DFT results

Calculations on Ba3V2O7 in I4/mmm, No. 139 with HSE06 yield a HSE06 bulk modulus of 111 GPa, a G_HSE06 of 63 GPa and a modulus of elasticity (HSE06) of 159 GPa. With HSE06, we obtain for cerium(IV) orthosilicate in I41/amd, No. 141 a HSE06 bulk modulus of 177 GPa, a G_HSE06 of 66 GPa and a modulus of elasticity (HSE06) of 175 GPa. Measurements on CeSiO4 (I41/amd) find a bulk modulus of 171 GPa (zircon, powder, 300 K, high-pressure synchrotron XRD). Calculations on Ba2Sr2Bi2O in I4/mmm, No. 139 with HSE06 yield a HSE06 bulk modulus of 37.8 GPa, a G_HSE06 of 25 GPa and a modulus of elasticity (HSE06) of 61 GPa. With HSE06, we obtain for chalcopyrite cadmium silicon diarsenide in I-42d, No. 122 a HSE06 bulk modulus of 69 GPa, a G_HSE06 of 36 GPa and a modulus of elasticity (HSE06) of 91 GPa. With HSE06, we obtain for Ca3Mo2O7 in Cmc21, No. 36 a HSE06 bulk modulus of 158 GPa, a G_HSE06 of 70 GPa and a modulus of elasticity (HSE06) of 182 GPa. With HSE06+D3, we obtain for CsErZnTe3 in Cmcm, No. 63 a HSE06 bulk modulus of 25 GPa, a G_HSE06 of 17 GPa, a modulus of elasticity (HSE06) of 42 GPa, a mean sound velocity vm of 1.851 km/s and a smallest directional shear modulus of 10.8 GPa. Calculations on chalcopyrite lithium gallium ditelluride in I-42d, No. 122 with HSE06 yield a HSE06 bulk modulus of 29 GPa, a G_HSE06 of 15 GPa and a modulus of elasticity (HSE06) of 37.8 GPa. Calculations on Zn2TeSe in P-4m2, No. 115 with HSE06+D3 yield a HSE06 bulk modulus of 61 GPa, a G_HSE06 of 27 GPa, a modulus of elasticity (HSE06) of 70 GPa, a mean sound velocity vm of 2.435 km/s and a smallest directional shear modulus of 16.6 GPa. Calculations on Ni2Te3O8 in C2/c with HSE06 yield a HSE06 bulk modulus of 53 GPa, a G_HSE06 of 35 GPa and a modulus of elasticity (HSE06) of 87 GPa. Calculations on calcite-type indium(III) borate with HSE06 yield a HSE06 bulk modulus of 174 GPa, a G_HSE06 of 78 GPa and a modulus of elasticity (HSE06) of 203 GPa. In the lab, it shows a bulk modulus of 158 GPa (synchrotron powder XRD in a diamond anvil cell at room temperature). With HSE06+D3, we obtain for Zn2TeS in P-4m2, No. 115 a HSE06 bulk modulus of 66 GPa, a G_HSE06 of 29 GPa, a modulus of elasticity (HSE06) of 75 GPa, a mean sound velocity vm of 2.619 km/s and a smallest directional shear modulus of 17.8 GPa. With HSE06, we obtain for Zr2Si in I4/mcm a HSE06 bulk modulus of 136 GPa, a G_HSE06 of 101 GPa and a modulus of elasticity (HSE06) of 242 GPa. Calculations on ZnAlPS in R3m with HSE06 yield a HSE06 bulk modulus of 81.4 GPa, a G_HSE06 of 43 GPa and a modulus of elasticity (HSE06) of 109 GPa. Calculations on cubic sodium tetraselenophosphate with HSE06 yield a HSE06 bulk modulus of 21.7 GPa, a G_HSE06 of 6 GPa and a modulus of elasticity (HSE06) of 17 GPa. Calculations on Cu2CdSnTe3S in Cm with HSE06+D3 yield a HSE06 bulk modulus of 59 GPa, a G_HSE06 of 22 GPa, a modulus of elasticity (HSE06) of 58 GPa, a mean sound velocity vm of 2.123 km/s and a smallest directional shear modulus of 12.8 GPa. Calculations on calcium indium oxide in Fd-3m, No. 227 with HSE06 yield a HSE06 bulk modulus of 137 GPa, a G_HSE06 of 44 GPa and a modulus of elasticity (HSE06) of 118 GPa. With HSE06, we obtain for AcAlO3 in Pm-3m, No. 221 a HSE06 bulk modulus of 204 GPa, a G_HSE06 of 136 GPa and a modulus of elasticity (HSE06) of 333 GPa. With HSE06, we obtain for AlVO3 in R-3, No. 148 a HSE06 bulk modulus of 243 GPa, a G_HSE06 of 117.3 GPa and a modulus of elasticity (HSE06) of 303 GPa. With HSE06, we obtain for Ag2CuSbS4 in I-42m, No. 121 a HSE06 bulk modulus of 54 GPa, a G_HSE06 of 19 GPa and a modulus of elasticity (HSE06) of 49.9 GPa. Calculations on Te2O5 in P21 with HSE06 yield a HSE06 bulk modulus of 54 GPa, a G_HSE06 of 46.3 GPa and a modulus of elasticity (HSE06) of 108 GPa. With HSE06+D3, we obtain for Cd2ZnSe3 in Imm2, No. 44 a HSE06 bulk modulus of 61 GPa, a G_HSE06 of 19 GPa, a modulus of elasticity (HSE06) of 52 GPa, a mean sound velocity vm of 2.059 km/s and a smallest directional shear modulus of 10.7 GPa. With HSE06+D3, we obtain for defect chalcopyrite cadmium indium telluride a HSE06 bulk modulus of 32 GPa, a G_HSE06 of 17 GPa, a modulus of elasticity (HSE06) of 43 GPa, a mean sound velocity vm of 1.852 km/s and a smallest directional shear modulus of 9.4 GPa. Calculations on barium tritelluride in P-421m, No. 113 with HSE06 yield a HSE06 bulk modulus of 26 GPa, a G_HSE06 of 17 GPa and a modulus of elasticity (HSE06) of 43 GPa. With HSE06, we obtain for CaAg2O4 in I41/a a HSE06 bulk modulus of 108.1 GPa, a G_HSE06 of 51 GPa and a modulus of elasticity (HSE06) of 133 GPa.